Simulation summary

crystal & symmetry & case & functional & remark & result & lab value \\
\hline
Pt$_{2}$Se$_{3}$Te & P3m1, No. 156 & +2% strain applied along the [1-100] axis & r²SCAN+D3(BJ) & - & near-Fermi-level density of states (DOS, window half-width ≈ 0.2 eV) 0.266 states/eV per atom; elastic strain energy 3.203 meV atom⁻¹; axial stress under uniaxial loading (tensile positive) 2.438 GPa & - \\
C$_{2}$HfTa & R3m, No. 160 & - & optB88-vdW & - & near-Fermi-level density of states (DOS, window half-width ≈ 0.2 eV) 0.433 states/eV per atom; Fermi velocity averaged over the Fermi surface 3.945 10⁵ m/s & - \\
HfPt2Au & P4/mmm & on the lattice of HfPt2Ni & r²SCAN & - & near-Fermi-level density of states (DOS, window half-width ≈ 0.2 eV) 0.967 states/eV per atom; Fermi velocity averaged over the Fermi surface 2.247 10⁵ m/s; isotropically averaged Drude plasma energy 3.385 eV; basal-plane Drude plasma energy ħω_p 2.866 eV; ω$_{p}$ ∥ c 4.236 eV; ⟨ρλ⟩ (orientational average) 12.22 10⁻¹⁶ Ω m² & - \\
In$_{2}$MgSrZn$_{2}$ & P-3m1, No. 164 & - & r²SCAN & - & near-Fermi-level density of states (DOS, window half-width ≈ 0.2 eV) 0.357 states/eV per atom; isotropically averaged Drude plasma energy 4.857 eV; basal-plane Drude plasma energy ħω_p 5.061 eV; ω$_{p}$ ∥ c 4.421 eV; ⟨ρλ⟩ (orientational average) 18.06 10⁻¹⁶ Ω m²; ρλ figure of merit for basal-plane transport 16.62 10⁻¹⁶ Ω m² & - \\
LaPt$_{2}$ScZn & I-4m2, No. 119 & at the lattice parameters of SrScPt$_{2}$Zn & BEEF-vdW & - & near-Fermi-level density of states (DOS, window half-width ≈ 0.2 eV) 0.809 states/eV per atom & - \\
Ta5Pt & C2/m & - & HSE06 & - & near-Fermi-level density of states (DOS, window half-width ≈ 0.2 eV) 0.494 states/eV per atom; Hill-averaged shear modulus G$_{H}$ 87.26 GPa; Hill-averaged Young's modulus 232.3 GPa; Voigt-Reuss-Hill Poisson ratio ν$_{VRH}$ 0.331; longitudinal sound velocity v$_{l}$ (polycrystalline) 4.449 km s⁻¹; S-wave velocity of the polycrystalline material 2.237 km s⁻¹ & - \\
SrTa2Pt2 & I4/mmm & - & PBEsol & - & near-Fermi-level density of states (DOS, window half-width ≈ 0.2 eV) 0.784 states/eV per atom; Hill-averaged shear modulus G$_{H}$ 48.00 GPa; Hill-averaged Young's modulus 127.7 GPa; stiffness matrix element C11 204.6 GPa; stiffness matrix element C12 78.81 GPa; stiffness matrix element C13 103.0 GPa & - \\
MoV$_{5}$ & C2/m, No. 12 & - & HSE06 & doubtful: it relaxed to a cell whose proportions differ from the given one's by over 8% & near-Fermi-level density of states (DOS, window half-width ≈ 0.2 eV) 0.828 states/eV per atom & - \\
TaCr2Mn & F-43m & - & AM05 & - & near-Fermi-level density of states (DOS, window half-width ≈ 0.2 eV) 0.690 states/eV per atom; Fermi velocity averaged over the Fermi surface 2.414 10⁵ m/s & - \\
fluorite-type PtGa2 & Fm-3m & +2% uniaxial strain along [001], other dimensions held & TPSS & - & near-Fermi-level density of states (DOS, window half-width ≈ 0.2 eV) 0.404 states/eV per atom; Fermi velocity averaged over the Fermi surface 10.05 10⁵ m/s; elastic strain energy 2.708 meV atom⁻¹; axial stress under uniaxial loading (tensile positive) 2.647 GPa & - \\
Ag$_{2}$LaLi$_{4}$ & I4/mmm, No. 139 & - & SCAN & - & near-Fermi-level density of states (DOS, window half-width ≈ 0.2 eV) 0.562 states/eV per atom & - \\
Mo$_{2}$W & P-1, No. 2 & -1.5% (010) biaxial strain & r²SCAN & - & near-Fermi-level density of states (DOS, window half-width ≈ 0.2 eV) 0.517 states/eV per atom; elastic strain energy 11.44 meV atom⁻¹; average of the two in-plane principal stresses (tension taken as positive) -7.749 GPa & - \\
Zr3SeTe5 & P3m1 & +1.6% biaxial strain in the (0001) plane & r²SCAN+rVV10 & - & near-Fermi-level density of states (DOS, window half-width ≈ 0.2 eV) 0.177 states/eV per atom & - \\
CGaZr$_{2}$ & R3m, No. 160 & - & PBEsol & - & near-Fermi-level density of states (DOS, window half-width ≈ 0.2 eV) 0.376 states/eV per atom; Fermi velocity averaged over the Fermi surface 4.595 10⁵ m/s; Hill-averaged shear modulus G$_{H}$ 88.04 GPa; Hill-averaged Young's modulus 216.6 GPa; stiffness matrix element C11 273.5 GPa; stiffness matrix element C12 76.37 GPa & - \\
Ag$_{2}$Co$_{3}$Cu & C2/m, No. 12 & at the lattice parameters of Co$_{3}$Ag$_{2}$Al & rev-vdW-DF2 & - & near-Fermi-level density of states (DOS, window half-width ≈ 0.2 eV) 0.908 states/eV per atom; spin polarization P close to the Fermi level -66.06 %; maximum local spin moment 1.664 μ_B & - \\
In$_{2}$Sr$_{3}$Zn & P4/mmm, No. 123 & - & rev-vdW-DF2 & - & near-Fermi-level density of states (DOS, window half-width ≈ 0.2 eV) 0.638 states/eV per atom & - \\
Mg$_{3}$Ru & P6$_{3}$/mmc, No. 194 & - & WC & - & near-Fermi-level density of states (DOS, window half-width ≈ 0.2 eV) 0.606 states/eV per atom & - \\
HfInMgPd & F-43m, No. 216 & - & LDA & - & near-Fermi-level density of states (DOS, window half-width ≈ 0.2 eV) 0.403 states/eV per atom & - \\
BaRh2GaAs & I4mm & +1% biaxial strain in the (100) plane & HSE06 & - & near-Fermi-level density of states (DOS, window half-width ≈ 0.2 eV) 0.203 states/eV per atom; elastic strain energy 1.669 meV atom⁻¹; average of the two in-plane principal stresses (tension taken as positive) 1.232 GPa & - \\
trigonal BaSi2 & P-3m1 & at 4 GPa & MS2 & doubtful & near-Fermi-level density of states (DOS, window half-width ≈ 0.2 eV) 0.299 states/eV per atom & - \\
SeTa$_{2}$ & P4/nmm, No. 129 & +2% (001) biaxial strain & vdW-DF & - & near-Fermi-level density of states (DOS, window half-width ≈ 0.2 eV) 0.636 states/eV per atom; elastic strain energy 13.27 meV atom⁻¹; average of the two in-plane principal stresses (tension taken as positive) 5.214 GPa & - \\
Pb4Te4SeS & P2/m & - & LDA & - & near-Fermi-level density of states (DOS, window half-width ≈ 0.2 eV) 0.657 states/eV per atom & - \\
AlLa3Y2 & P4/mmm & - & PBEsol & - & near-Fermi-level density of states (DOS, window half-width ≈ 0.2 eV) 1.316 states/eV per atom; isotropically averaged Drude plasma energy 3.153 eV; basal-plane Drude plasma energy ħω_p 3.433 eV; ω$_{p}$ ∥ c 2.500 eV; ⟨ρλ⟩ (orientational average) 16.26 10⁻¹⁶ Ω m²; ρλ figure of merit for basal-plane transport 14.05 10⁻¹⁶ Ω m² & - \\
N$_{4}$NbTiZr$_{2}$ & Pmm2, No. 25 & - & rev-vdW-DF2 & - & near-Fermi-level density of states (DOS, window half-width ≈ 0.2 eV) 0.417 states/eV per atom & - \\
Co2FeAl & Fm-3m & - & PBEsol & - & near-Fermi-level density of states (DOS, window half-width ≈ 0.2 eV) 0.280 states/eV per atom; Fermi velocity averaged over the Fermi surface 6.003 10⁵ m/s; spin polarization P close to the Fermi level 54.75 %; maximum local spin moment 2.729 μ_B & CoFe0.5Al0.5 (Pm-3m): ordered moment 2.68 μB (film, 10 nm, for Fe, 300 K, XMCD sum rules) \\
Pd$_{2}$PtTi & P4/mmm, No. 123 & at the lattice parameters of HfPtPd$_{2}$ & vdW-DF2 & doubtful: the average over energy may be far from the value at the Fermi level itself, and can even change the other way & near-Fermi-level density of states (DOS, window half-width ≈ 0.2 eV) 0.829 states/eV per atom; Fermi velocity averaged over the Fermi surface 1.804 10⁵ m/s & - \\
CoNi2Cd3 & P4/mmm & - & LDA & - & near-Fermi-level density of states (DOS, window half-width ≈ 0.2 eV) 0.725 states/eV per atom & - \\
AlCuMoNi & F-43m, No. 216 & - & AM05+SOC & - & near-Fermi-level density of states (DOS, window half-width ≈ 0.2 eV) 1.258 states/eV per atom; maximum local spin moment 0.392 μ_B; largest single-atom μ$_{orb}$ (magnitude) 0.013 μ_B & - \\
Au2SnSTe2 & P3m1 & on the lattice of In2SnSTe2 & optB88-vdW & doubtful: a control may not isolate what it is meant to, or may not be quite as described & near-Fermi-level density of states (DOS, window half-width ≈ 0.2 eV) 0.629 states/eV per atom & - \\
HfMoPdTi & F-43m, No. 216 & - & HSE06 & - & near-Fermi-level density of states (DOS, window half-width ≈ 0.2 eV) 0.316 states/eV per atom; Fermi velocity averaged over the Fermi surface 4.632 10⁵ m/s; Hill-averaged shear modulus G$_{H}$ 78.92 GPa; Hill-averaged Young's modulus 206.0 GPa; stiffness matrix element C11 312.1 GPa; stiffness matrix element C12 108.7 GPa & - \\
TaNb2 & Cmmm & - & MS1 & - & near-Fermi-level density of states (DOS, window half-width ≈ 0.2 eV) 1.431 states/eV per atom & - \\
FeLu$_{3}$Sb & Pm-3m, No. 221 & - & OFR2 & - & near-Fermi-level density of states (DOS, window half-width ≈ 0.2 eV) 1.019 states/eV per atom & - \\